Simulation summary

formula  symmetry  system  lab value  functional  result
hexagonal BaCa₃Te₄  P6₃/mmc, no. 194  -  -  r²SCAN+rVV10  effective mass of electrons 0.49 m_e
NaMgPO4  I-4  -  -  r2SCAN  E_form -2.62 eV/atom
tetragonal Rb₂TlBiF₆  I4/m, no. 87  -  -  r2SCAN  magnetization M 0.00 μB/atom
tetragonal niobium dioxyfluoride (NbO₂F)  P4/mmm, no. 123  -  -  r2SCAN  magnetization M 0.00 μB/atom
rhombohedral NbCuB₄  R3̄m, no. 166  -  -  r2SCAN  calculated energy band gap 0.00 eV
monoclinic sodium yttrium chloride  -  -  -  r2SCAN  magnetization M 0.00 μB/atom
triclinic Cs₂Ni(NO₃)₄  P1̄, no. 2  -  -  r²SCAN+U  E_form -0.90 eV/atom
LiNO3  R-3c  -  formation enthalpy -482.9 kJ/mol, or -1.001 eV/atom (298.15 K, National Bureau of Standards evaluation of thermochemical measurements)  r²SCAN+rVV10  E_form -1.09 eV/atom
tetragonal Rb₂Po₂O₅  I4̄m2, no. 119  -  -  r²SCAN+rVV10  calculated energy band gap 0.55 eV
rhombohedral Sb₂TeSe₂  R3m, no. 160  -  -  optB86b-vdW  magnetization M 0.00 μB/atom
LiSn  P4/mmm  -  LiSn (ζ): formation enthalpy -70.2 kJ/mol  r²SCAN+rVV10  E_form -0.34 eV/atom
half-Heusler ScPtSn  -  -  -  r2SCAN  volumetric mass density 9.18 g/cc; formation energy ΔE_cp relative to the most competing phases -125 meV per atom; E_coh per atom 5.43 eV/atom; total density of states (TDOS) at E_F 0.87 per eV per atom
Hf2AuN  P63/mmc  -  -  PBEsol  magnetization M 0.00 μB/atom
monoclinic Sr₃Pb₅TeBr₁₄  Pm, no. 6  -  -  HSE06+D3  calculated E_g^dir 2.64 eV; volumetric mass density 6.03 g/cc; formation energy ΔE_cp relative to the most competing phases 38 meV per atom
3R-molybdenum ditelluride  -  -  MoTe2 (P63/mmc): volume 24.96 Å³/atom (diffraction)  r²SCAN+D4  average volume per atom 26.0 Å^3/atom
monoclinic CuGa₂Si₂As₅  C2, no. 5  -  -  HSE06  average volume per atom 21.5 Å^3/atom
trigonal InRhTe₂  P3̄m1, no. 164  -  -  r2SCAN  room-temperature resistivity 39.1 μΩ-cm
Ti2CSb  P63/mmc  -  -  r2SCAN  average volume per atom 14.9 Å^3/atom
BaHPO3  R3m  -  -  r²SCAN+rVV10  volumetric mass density 4.20 g/cc; formation energy ΔE_cp relative to the most competing phases 68 meV per atom; E_coh per atom 5.23 eV/atom
cubic ZnHfF₆  Fm3̄m, no. 225  -  -  r2SCAN  average volume per atom 16.2 Å^3/atom
rhombohedral K₂BaSrAs₂  R3m, no. 160  -  -  an independent-particle absorption spectrum (r²SCAN+rVV10, shifted to HSE06's gap)  IPA optical dielectric constant 5.87; zero-frequency birefringence at the independent-particle level 0.010; long-wavelength refractive index (IPA) 2.42; difference in optical absorption threshold between polarizations 0.03 eV; calculated absorption onset relative to the band gap 0.35 eV
tetragonal BaIr₂P₂  I4/mmm, no. 139  -  volume 19.58 Å³/atom (diffraction)  PBEsol  average volume per atom 19.4 Å^3/atom
rhombohedral LiSn(CN₂)N  R3m, no. 160  -  -  r2SCAN  lightest principal electron mass 0.26 m_e; heaviest principal electron mass 1.52 m_e; DOS effective mass of electrons m_de 0.46 m_e; energy separation to the next conduction band at the CBM 1.87 eV; smallest vertical gap to the next band up among states near the conduction band edge 1.83 eV; energy of the lowest opposite-spin conduction state above the conduction band minimum 0.00 eV
monoclinic Sr₃SiI₂  C2/m, no. 12  no spin  -  r²SCAN+rVV10  calculated E_g^dir 0.78 eV